At the GGA-PBEsol level, tetragonal AlGa<sub>2</sub>PAs<sub>2</sub> (I-4m2, no. 119) shows a transverse elastic wave velocity in the polycrystal of 3.183 km/s and a Debye characteristic temperature from elastic data of 376.5 K.
At the r²SCAN level, tetragonal CoAuSn<sub>4</sub> (P4/mmm, no. 123) shows an a-axis length of 4.483 Å, a lattice parameter c of 6.618 Å, a mass density of 9.124 g/cm3, a mean nearest-neighbour distance of 2.735 Å and an average bond length from Co to its 8 closest atoms of 2.708 Å.
According to HSE, Hf3SnO8 (C2/m) has a mean distance d<sub>avg</sub> of the 6 nearest atoms from the Sn site of 2.069 Å.
According to GGA-PBEsol, Li2AgAsS4 (I-42m) has an enthalpy of formation of -0.58 eV per atom.
At the TM level, tetragonal Hf<sub>4</sub>CoP (I422, no. 97) (remark: doubtful: it includes the strain energy of another functional's geometry) shows an enthalpy of formation of -0.70 eV per atom.
According to r²SCAN, cubic IrSbTe (P2<sub>1</sub>3, no. 198) has a mass density of 10.94 g/cm3, a mean nearest-neighbour distance of 2.667 Å, an a-axis length of 6.447 Å and a mean distance d<sub>avg</sub> of the 4 nearest atoms from the Te site of 2.717 Å. Experimentally, it has a density of 11.2 g/cm³ (pyrite type, 298 K, ordered, X-ray density) and a = 6.397 Å (pyrite type, 298 K, ordered).
According to DFT-LDA, Ru (Fm-3m) has a DOS near E<sub>F</sub> (about ±0.4 eV) of 1.036 states/eV per atom.
At the SOGGA11 level, PbSn3Se3S (Amm2) shows an enthalpy of formation of -0.42 eV per atom.
According to WC, MnCrB2 (Amm2) has a DOS near E<sub>F</sub> (about ±0.2 eV) of 0.682 states/eV per atom, an average electron speed at the Fermi level of 2.736 10⁵ m/s, a spin polarization near the Fermi level of 15.07 % and a maximum spin magnetic moment on a single atom of 1.714 μB.
At the HSE06+D3(BJ) level, trigonal ordered W<sub>0.5</sub>Mo<sub>0.5</sub>S<sub>1.5</sub>Se<sub>0.5</sub> (P3m1, no. 156) ([0001] axis strained by +3.6%, remaining dimensions unchanged) shows a calculated energy gap of 1.23 eV.
According to GGA-PBEsol, Ti6HfTa2In3 (Cmmm) has a DOS near E<sub>F</sub> (about ±0.4 eV) of 1.172 states/eV per atom.
At the TM level, orthorhombic TiNbPd<sub>4</sub> (Pmmm, no. 47) shows a DOS near E<sub>F</sub> (about ±0.2 eV) of 0.724 states/eV per atom.
According to HSE, monoclinic Pb<sub>7</sub>S<sub>2</sub>Se<sub>2</sub>Te<sub>3</sub> (C2/m, no. 12) has a calculated energy gap of 0.85 eV.
At the r²SCAN level, tetragonal NaLiCuPS<sub>4</sub> (I-4, no. 82) (-0.8% isotropic strain within the (001) plane) (remark: without LO-TO splitting) shows an ω<sub>max</sub>(Γ) of 523 cm⁻¹.
At the optB88-vdW level, orthorhombic ordered Cd<sub>0.6</sub>Zn<sub>0.4</sub>Se<sub>0.4</sub>S<sub>0.4</sub>Te<sub>0.2</sub> (Imm2, no. 44) shows a calculated energy gap of 0.35 eV.
According to r²SCAN+rVV10, rhombohedral SnPS<sub>3</sub> (R-3, no. 148) ([11-20] axis strained uniaxially by -3%) (remark: doubtful: the cells may differ in a second way, such as a distortion that only some of them made, so their differences needn't come from the stated change) has an average volume per atom of 24.3 Å3/atom. Experimentally, unstrained SnPS3 (P21/c) has a volume of 22.66 Å³/atom (diffraction).